Calculated properties

Calculations on Bi incorporated on the Sn sublattice (BiSn) in Al2SnWO8 (Cm) (1 in every 4 substituted) with optB88-vdW yield a total spin moment per cell of 1.003 μB and a largest local spin magnetic moment μ_spin of 0.186 μB.
Calculations on Al2AsSb (Amm2) with hybrid DFT (HSE06) yield a theoretical band-gap energy of 0.00 eV.
Calculations on a neutral S vacancy (VS) (next to 3 Mo) in ZrMoS2Te2 (P3m1) (24-atom supercell, referenced to the pure elements) with SevenNet-0 (machine-learned potential) (remark: doubtful: it includes the strain energy of another functional's geometry) yield a formation energy of 2.85 eV.
With r²SCAN+D3(BJ)-ATM, we obtain for MoGaO3 (C2/c) (remark: not the ground state) a largest local spin magnetic moment μ_spin of 1.981 μB.
Calculations on a (100) film of ZrMo4 (about 7 Å thick ({210} on the underlying cubic axes), with Cr for the outermost Mo) with DFT (r2SCAN) yield a theoretical band-gap energy of 0.00 eV.
Calculations on Sc6RuGa2(10-10) surface (P-62m) (t_film = 13.2 Å) with hybrid DFT (HSE06) yield an electronic DOS in a window of about ±0.2 eV centered on the Fermi energy of 0.776 states/eV per atom.
With PET-OMat-S (machine-learned potential), we obtain for La2Pt3AgSi4 (P-4m2) an elastic tensor component C44 of 67.22 GPa and a Hill-averaged Poisson ratio of 0.319.
With HSE03, we obtain for the (010) surface of PdNi2B (Cmcm) (8.3 Å film) an electron work function of 4.67 eV.
Calculations on RuNiGaAl (Pmmm) with hybrid DFT (HSE06) yield an electronic DOS in a window of about ±0.4 eV centered on the Fermi energy of 0.185 states/eV per atom.
With hybrid DFT (HSE06), we obtain for P incorporated on the O sublattice (PO) in beta-BeO (1 in every 16 substituted) a theoretical largest E_g near the Fermi energy of 3.699 eV, a theoretical HOMO-LUMO energy gap ΔE_HL of 2.031 eV, a total spin moment per cell of 1 μB and a largest local spin magnetic moment μ_spin of 0.305 μB. As measured, undoped BeO (wurtzite, P63mc) has a band gap of 10.6 eV.
Calculations on S substituting for O (site 3 of 3) in Ba4AgAuO6 (Cmcm) (1 in 12) with vdW-DF-cx (remark: doubtful: it includes the strain energy of another functional's geometry) yield a substitution energy of 1.53 eV.
Calculations on Sc2MoSi2 (P4/mbm) with DFT (r2SCAN) yield an electronic DOS in a window of about ±0.2 eV centered on the Fermi energy of 0.524 states/eV per atom.
With optPBE-vdW, we obtain for Sc2Te3(0001) surface (R-3c) (t_film = 9.9 Å) an ionisation energy of 5.61 eV.
With DFT (r2SCAN), we obtain for Ru2CoAg (P3m1) a bulk modulus K of 199 GPa.
With HISS, we obtain for RbHgF2Br(110) surface (P21/m) (t_film = 3.9 Å) a theoretical band-gap energy of 5.15 eV.
With DFT (PBEsol), we obtain for Co2Zn2Ga(100) surface (P4/mbm) (t_film = 8.8 Å) a net spin moment of 0.19 Bohr magnetons per atom.
With DFT (PBEsol), we obtain for TaMo10(110) surface (C2/m) (t_film = 4.1 Å) a surface energy per unit area of 3.31 J m⁻².
Calculations on ordered Sn0.125Si0.875 (P2/m) with mBEEF yield a theoretical largest E_g near the Fermi energy of 0.686 eV and a theoretical HOMO-LUMO energy gap ΔE_HL of 0.686 eV.
Calculations on W incorporated on the Ta sublattice (WTa) in TaCo2 (Fd-3m) (1 in every 8 substituted) with DFT (PBEsol) yield a cell length a of 6.631 Å, a mean distance between the dopant and its 16 nearest neighbours of 2.763 Å and a ΔV_atom/V_atom of -0.575 %.
With hybrid DFT (HSE06), we obtain for a neutral Bi vacancy in TiBiSe2 (P-6m2) (36-atom cell) a largest local spin magnetic moment μ_spin of 0.771 μB.
Calculations on Li2MnTeO6(100) surface (C2) (t_film = 7.1 Å) with DFT (r2SCAN) yield a conduction band minimum below the vacuum level of 5.68 eV.
Calculations on LaBiO2Te(100) surface (I4mm) (t_film = 6.1 Å) with MACE-MPA-0 (machine-learned potential) yield a surface energy per unit area of 0.79 J m⁻².
Calculations on a neutral In-on-Al antisite (InAl) in In3AlN3As (Pm) (32-atom supercell, referenced to the pure elements) with DFT (r2SCAN) yield a formation energy of 2.20 eV.
Calculations on TiTa2Nb2(100) surface (C2/m) (t_film = 20.0 Å) with hybrid DFT (HSE06) (remark: doubtful: it includes the strain energy of another functional's geometry) yield a surface energy per unit area of 2.87 J m⁻².